Simulation summary

Calculations on the monoclinic NiTi₂P (100) surface (No. 11) (9.1 Å film) with N12 yield a density of states within about 0.2 eV of the Fermi level of 1.188 states/eV per atom.

With rMS-RPBEl, we obtain for tetragonal NiPdSrSb₂ (No. 129) a density of states within about 0.4 eV of the Fermi level of 0.535 states/eV per atom.

Calculations on orthorhombic Al₄Au₃AgO₈ (No. 44) with SevenNet-l3i5 (machine-learned potential) yield a shear modulus (Hill average) of 63.17 GPa, a Young's modulus (Hill average) of 168.2 GPa, a highest zone-centre vibration of the computed cell of 658.8 cm⁻¹, an energy of mixing from AgAlO2 and AuAlO2 in the P63/mmc structure of -5.332 meV/atom, a Poisson's ratio (Hill average) of 0.332 and a longitudinal speed of sound in a polycrystal of 5.459 km/s.

With r2SCAN0, we obtain for ε-indium(II) selenide a computed widest gap near the Fermi level of 2.048 eV and a computed gap between filled and empty levels of 2.048 eV. Measurements on it find a band gap of 1.31 eV (4 K, near-band-edge photoluminescence peak).

With MACE-MPA-0 (machine-learned potential), we obtain for rhombohedral PdRh₂Ru (No. 166) an energy of formation of 0.04 eV per atom.

With optB88-vdW, we obtain for the tetragonal GaFe₂Ti₃ (110) surface (No. 123) (4.1 Å film) a work function of 3.89 eV.

With DFT (PBEsol), we obtain for a neutral Ag vacancy (site 1 of 2) in Ag2CdSnS4 (Pm) (32-atom cell, from the pure elements) a defect formation energy of 0.85 eV.

Calculations on the tetragonal Ga₂In₃As₂Sb₃ (100) surface (No. 119) (8.7 Å film) with DFT (PBEsol) yield an ionization potential of 4.51 eV.

With DFT (r2SCAN), we obtain for neutral S_Se in a sheet of WNbS₃Se (36-atom cell, from the pure elements) a defect formation energy of -0.41 eV.

Calculations on P_Te in beta-tellurium(VI) oxide (1 in 8) with r2SCAN+SOC yield a net spin moment of the cell of 0.999 μB, a largest spin moment on one atom of 0.145 μB and a largest orbital moment on one atom, in size of 0.014 μB.

Calculations on a two-dimensional (2D) nanosheet of trigonal Hf₃S₂SeTe₃ (No. 157) (1 layer) with r2SCAN+rVV10 (remark: doubtful: it includes the strain energy of another functional's geometry) yield an energy of formation of -1.28 eV per atom.

Calculations on hexagonal Pt₃W (No. 194) with DFT (PBEsol) yield a density of states within about 0.2 eV of the Fermi level of 0.577 states/eV per atom.